Simulation summary

Compound; Space group; System; Functional; Remark; Result; measured
CaLiN; Pnma; element: Li, temperature: 600, vacancies: 2; PET-MAD corrected by r²SCAN, by classical dynamics; -; "log ionic conductivity of Li (or its upper limit) at 600 K with 2% of its sites empty 0.04 log₁₀ of S/cm; activation energy of Li's diffusion with 2% of its sites empty, in dynamics under a potential corrected by DFT 0.03 eV"; -
3R-tantalum(IV) sulfide; R3m; -; rev-vdW-DF2; -; barrier to sliding 1.54 meV/Å²; -
900 °C-annealed GaN with an AlN content of 48% and magnesium doping of 10^15.2 cm⁻³ (growth conditions: 1180 °C, anion share 1, 10^0 bar hydrogen); -; -; VASP (PBEsol with hybrid band edges); hydrogen from H2 or its compound with the anion, whichever gives it the lower chemical potential; acceptor level 0.860 eV; -
Ba2O6SrTe; C2/m; -; r²SCAN; -; energy of formation -2.56 eV/atom; -
AcKSe4Si; P2_1; -; r²SCAN+rVV10; -; "density 4.89 g/cm³; energy above competing phases -45 meV/atom; cohesive energy 4.43 eV/atom"; -
Hf2N2Te; Immm; -; r²SCAN+rVV10; -; "density 8.98 g/cm³; energy above competing phases 13 meV/atom; cohesive energy 6.77 eV/atom"; -
reidite (zirconium orthosilicate); -; -; r²SCAN; -; energy of formation -3.36 eV/atom; ZrSiO4 (zircon, I41/amd): formation enthalpy -486 kcal/mol (298 K)
SrTiTeO6; P312; (11-22) surface, against: Si; HSE06, with the vacuum from r²SCAN+rVV10; -; "ionisation energy by HSE06 8.02 eV; electron affinity by HSE06 3.70 eV"; -
YCo3; C2/m; -; r²SCAN; -; "largest atomic moment 1.86 μB; magnetisation 0.82 T; size of the spin polarisation at Fermi level 47 %; lead of parallel spins over the best other order 67 meV per magnetic atom"; YCo3 (R-3m): ordered moment 0.65 μB (for Co, 50 K, neutron powder diffraction), saturation moment per atom 0.38 μB (crystalline, average Co moment)
magnesium-doped CuGaO2 with a dopant concentration of 10^19.6 cm⁻³, annealed at 450 °C after growth at 1100 °C, an anion share of 0.4, a copper share of 1 and a hydrogen partial pressure of 10^−1 bar; -; -; our DFT code (r²SCAN); hydrogen from H2 or its compound with the anion, whichever gives it the lower chemical potential; "log10 of the holes per cm³ 19.92; acceptor level 0.452 eV"; -
CrB-type vanadium monoboride; -; (111) face; PBE; -; surface energy 3.36 J/m2; -
ThP; Fm-3m; (100) surface; PET-MAD (on structures that it relaxed, not DFT); -; barrier to splitting gaseous H2 by a learned potential, which relaxed the structures 1.01 eV; -
Ru8Th5Y3; Pm-3m; (100) face; r²SCAN+rVV10; -; surface energy 1.58 J/m2; -
Ba–O in Ga35In1N36; -; -; HSE06 momentum matrix elements and transition energies; -; radiative electron capture coefficient 1.49 10⁻¹³ cm³/s; -
AuTe2Y; P-42_1m; -; r²SCAN+rVV10; -; volume 28.4 Å³/atom; -
Ce2CoGe; Pmmn; -; r²SCAN; the magnetic order is undecided; net moment 0.31 μB/atom; -
CsP3Pt4; P4/mmm; -; r²SCAN+rVV10; -; net moment 0.00 μB/atom; -
gallium orthoarsenate (GaAsO4); P-42_1m; (100) face; band alignment in G0W0 (on r²SCAN's bands); -; "ionisation energy by G0W0 at the most stable face 9.69 eV; electron affinity by G0W0 6.34 eV"; -
BaCu2S2; Pnma; P atom occupying a S lattice site (P(S)); r²SCAN, against HSE06's band edges; -; "defect's deepest level, from the nearer band edge 0.13 eV; defect's donor level, below the conduction-band bottom 2.07 eV; dopant's acceptor level above the valence-band top 0.13 eV"; -
RbAl(OH)4; I-4; -; r²SCAN; -; energy of formation -1.75 eV/atom; -
Cl2O3Si2; P321; -; r²SCAN+rVV10; -; volume 23.0 Å³/atom; Cl2O3Si2 (R-3): volume 20.34 Å³/atom (291 K, diffraction)
Ag2Pt2O3; I41/amd; -; HSE06; -; calculated band gap 1.46 eV; -
As2Mo2Sr; I4/mmm; -; r²SCAN; -; "density 6.76 g/cm³; energy above competing phases 91 meV/atom; cohesive energy 4.33 eV/atom; states at Fermi level 0.62 per eV per atom"; -
WSe2 grown in a hydrogen ambient (10^0 bar, 1100 °C, anion share 0.65) with Nb at a doping level of 10^20.52 cm⁻³ and given a post-growth anneal at 1050 °C; -; -; HSE06 defect energies in mass action; -; "log10 of the holes per cm³ 20.52; log10 of the solubility per cm³ 21.05; supersaturation -0.343 eV"; -